compound, symmetry, case, experiment, functional, remark, result
rubidium barium silver bromide (RbBa2AgBr6), R3, -, -, r²SCAN, -, formation energy -2.04 eV/atom
YMoB4, P6/mmm, -, -, PET-OMat-S (machine-learned potential), without LO-TO splitting, highest zone-center phonon frequency 731 cm-1
Ca2Pd2CoNiP4, C222, -, -, rVV10, doubtful: it includes the strain energy of another functional's geometry, formation energy -0.72 eV/atom
indium telluride (InTe), Fmm2, -, "InTe (tetragonal TlSe-type, I4/mcm): band gap = 0.4 eV (77 K, scanning tunnelling spectroscopy)", r2SCAN+D4, -, calculated band gap 0.70 eV
half-Heusler TaFeSb, F-43m, (111) in-plane biaxial strain of +2.4%, "unstrained TaFeSb (cubic half-Heusler, F-43m): a = 5.938 Å (ceramic, powder XRD)", r²SCAN, -, lattice constant a 5.973 Å; density 11.19 g/cm³; mean distance to the nearest neighbour 2.514 Å; shortest distance from Fe to its first shell of neighbours 2.498 Å; longest distance from Fe to its first shell of neighbours 2.615 Å; strain normal to the (111) plane -2.001 %
hafnium aluminum carbide (Hf2AlC), R-3m, -, -, SCAN+rVV10, -, volume 16.2 Å³/atom
scandium iron oxide (Sc3FeO), Pm-3m, (111) in-plane biaxial strain of -1.5%, -, r²SCAN, -, net magnetic moment 0.23 μB/atom
barium niobium oxide (BaNb2O6), C2/m, "uniaxial [001] strain of -2.4%, laterally clamped", "unstrained BaNb2O6 (C2221): band gap = 3.84 eV (powder, diffuse reflectance)", r²SCAN, -, calculated smallest direct gap 3.995 eV
Tl2PdHgCl6, C2/m, +4.5% shear strain between [001] and [010], -, r²SCAN, -, mean distance to the nearest neighbour 2.487 Å; shortest distance from Hg to its first shell of neighbours 2.319 Å; longest distance from Hg to its first shell of neighbours 2.319 Å
nickel boride (NiB), Cmcm, uniaxial strain ε = -3% along [010], -, HSE06, without LO-TO splitting, highest zone-center phonon frequency 813 cm-1
ordered Al0.5In0.5O, I4mm, -, -, r2SCAN+D4, -, formation energy -2.10 eV/atom
strontium aluminum sulfide (SrAl4S7), C2/c, -, -, r²SCAN, -, lattice constant a 16.44 Å; lattice constant b 10.89 Å; lattice constant c 6.817 Å; density 2.382 g/cm³; mean distance to the nearest neighbour 2.291 Å; β of the conventional cell 106.4 °
tantalum niobium nitride (Ta2NbN3), Amm2, -, -, OFR2, doubtful: it includes the strain energy of another functional's geometry, formation energy -1.40 eV/atom
TiCo2In intermetallic, Fm-3m, in the HfCo2In lattice, -, LDA, -, density of states within about 0.2 eV of the Fermi level 0.615 states/eV per atom; mean Fermi velocity 2.803 10⁵ m/s; spin polarisation near the Fermi level 47.27 %; largest spin moment on one atom 0.605 μB
Ca2SSe, R-3m, -0.75% uniaxial strain along [0001], -, HSE06+BSE, -, refractive index at 589 nm with excitons 2.491
SrB2S4, Cccm, -, -, PET-OMAD-S+D3(BJ) (machine-learned potential), -, formation energy -1.13 eV/atom
MnAl intermetallic, Pm-3m, "+2% equibiaxial strain in (111), other strain components zero", -, HSE06, -, calculated band gap 0.00 eV
V4B2SnGe, P-6m2, -, -, PET-MAD-S 1.6 (machine-learned potential), -, bulk modulus 149 GPa
Ca3GeS4, Pmm2, -, -, LDA, -, calculated band gap 1.29 eV
lanthanum aluminum sulfide (La2Al2S), R-3m, -, -, r²SCAN, -, "density of states within about 0.2 eV of the Fermi level 0.384 states/eV per atom; Drude plasma energy (mean over directions) 2.665 eV; Drude plasma energy (in the basal plane) 2.639 eV; Drude plasma energy (along c) 2.715 eV; resistivity times mean free path, ρλ (mean over directions) 31.09 10⁻¹⁶ Ω m²; resistivity times mean free path, ρλ (in the basal plane) 31.66 10⁻¹⁶ Ω m²"
In3Ga2Sb3Te3, Pmm2, -, -, PBEsol, -, transverse speed of sound in a polycrystal 1.665 km/s; elastic Debye temperature 171.4 K
zinc selenide (ZnSe), Pmmn, -, "ZnSe (cubic, F-43m): band gap = 2.67 eV (300 K)", AM05, -, calculated smallest direct gap 1.306 eV
Al5As2Bi3, R3m, in the Al5As2Sb3 lattice, -, PBEsol, -, lowest optical phonon at the zone centre (negative if imaginary) 21.47 cm⁻¹
Nb3Ru, Fm-3m, -, -, SCAN, -, volume 16.5 Å³/atom